Q: What does MACE-MPA-0 (machine-learned potential) give for MgCd2ZnO4 (Pmmm)?
A: The heat of formation is -1.53 eV/atom.

Q: What does PET-OMAD-S (machine-learned potential) give for Hf3Zr3Al6C10 (P3m1)?
A: The heat of formation is -0.61 eV/atom.

Task: estimate the LDA result for CuInSn (I4mm).
Answer: heat of formation 0.13 eV/atom

Q: What does LDA give for Ba4ICl7 (Pm)?
A: The heat of formation is -2.74 eV/atom.

Q: What does PBE give for ZrGeO4 (Pmmn) (remark: doubtful: it includes the strain energy of another functional's geometry)?
A: The heat of formation is -2.23 eV/atom.

Task: estimate the r2SCAN result for WReS2Se2 (P-6m2) (remark: doubtful: it includes the strain energy of another functional's geometry).
Answer: heat of formation -0.51 eV/atom

Q: What does PBEsol give for NbTi2Ni2Si3 (Pm)?
A: The heat of formation is -0.48 eV/atom.

Task: estimate the PBEsol result for RuCu (P-6m2).
Answer: heat of formation 0.34 eV/atom

Q: What does PBE give for Pb2ZrNbO6 (R3m)?
A: The heat of formation is -2.21 eV/atom.

Q: What does PBE give for ZrMoTi2O8 (C222)?
A: The heat of formation is -2.78 eV/atom.

Q: What does r2SCAN give for CuGaS2 (Amm2)?
A: The heat of formation is -0.62 eV/atom.

Q: What does PBE give for Nb2MoVSe8 (Pm) (remark: doubtful: it includes the strain energy of another functional's geometry)?
A: The heat of formation is -0.54 eV/atom.

In experiments on ZrSi (FeB type, Pnma), the formation enthalpy is -37 kcal/mol (298 K).
Q: What does r2SCAN give for ZrSi (Cmmm) (remark: doubtful: it includes the strain energy of another functional's geometry)?
A: The heat of formation is -0.55 eV/atom.

Task: estimate the PET-MAD-S 1.6 (machine-learned potential) result for PbCdSe2 (R3m).
Answer: heat of formation -0.59 eV/atom

Task: estimate the PBE result for DySmMn8C2 (P6/mmm).
Answer: heat of formation -0.02 eV/atom

Task: estimate the LDA result for Ge5Sn7 (Cm) (remark: doubtful: it includes the strain energy of another functional's geometry).
Answer: heat of formation 0.07 eV/atom

Q: What does PBEsol give for SiSn (P63mc)?
A: The heat of formation is 0.15 eV/atom.

Experimentally, SiC (phase not stated) has a formation enthalpy of -65.3 kJ/mol, or -0.338 eV/atom (298 K).
Q: What does WC give for 27R-SiC (R3m) (remark: doubtful: it includes the strain energy of another functional's geometry)?
A: The heat of formation is -0.26 eV/atom.

Task: estimate the MACE-MPA-0 (machine-learned potential) result for SnCdZn2O4 (Pm).
Answer: heat of formation -1.33 eV/atom

Measurements on HfTiO4 (orthorhombic alpha-PbO2 type, disordered, Pbcn) find a formation enthalpy of -2034 kJ/mol (powder, 298 K, oxide-melt solution calorimetry with tabulated oxide enthalpies).
Q: What does PBE give for HfTiO4 (Pmmm) (remark: doubtful: it includes the strain energy of another functional's geometry)?
A: The heat of formation is -3.21 eV/atom.

Task: estimate the rev-vdW-DF2 result for CdSn2O3 (P4/nmm).
Answer: heat of formation -1.17 eV/atom

Q: What does r2SCAN give for CaSc2Ge2 (P4mm) (remark: doubtful: it includes the strain energy of another functional's geometry)?
A: The heat of formation is -0.53 eV/atom.

Q: What does PET-MAD-S 1.6 (machine-learned potential) give for TaSi4CGe4 (Cm)?
A: The heat of formation is 0.31 eV/atom.

Task: estimate the PET-OMat-S (machine-learned potential) result for Mn3NiN (Pm-3m).
Answer: heat of formation -0.22 eV/atom

Task: estimate the PBE result for TmVB2 (P6_3/mmc).
Answer: heat of formation -0.31 eV/atom

Task: estimate the r2SCAN result for ZnSiN2 (P-6m2) (remark: doubtful: it includes the strain energy of another functional's geometry).
Answer: heat of formation 0.42 eV/atom

Q: What does PET-MAD-S 1.6 (machine-learned potential) give for AgBiPCl (Pmn2_1) (remark: doubtful: it relaxed to a cell whose proportions differ from the given one's by over 8%)?
A: The heat of formation is -0.31 eV/atom.

Task: estimate the PBE result for SmCo2Zn (P6_3/mmc).
Answer: heat of formation -0.17 eV/atom

Q: What does PET-OMat-S (machine-learned potential) give for Ca6SnBiN2 (Fm-3m)?
A: The heat of formation is -0.94 eV/atom.

Task: estimate the LDA result for Ru3Pt2 (P-3m1) (remark: doubtful: it includes the strain energy of another functional's geometry).
Answer: heat of formation 0.82 eV/atom

Q: What does r2SCAN give for WMoCo6 (P4/mmm) (remark: doubtful: it includes the strain energy of another functional's geometry)?
A: The heat of formation is 0.14 eV/atom.

Q: What does LDA give for GeH2 (P2_12_12_1)?
A: The heat of formation is 0.24 eV/atom.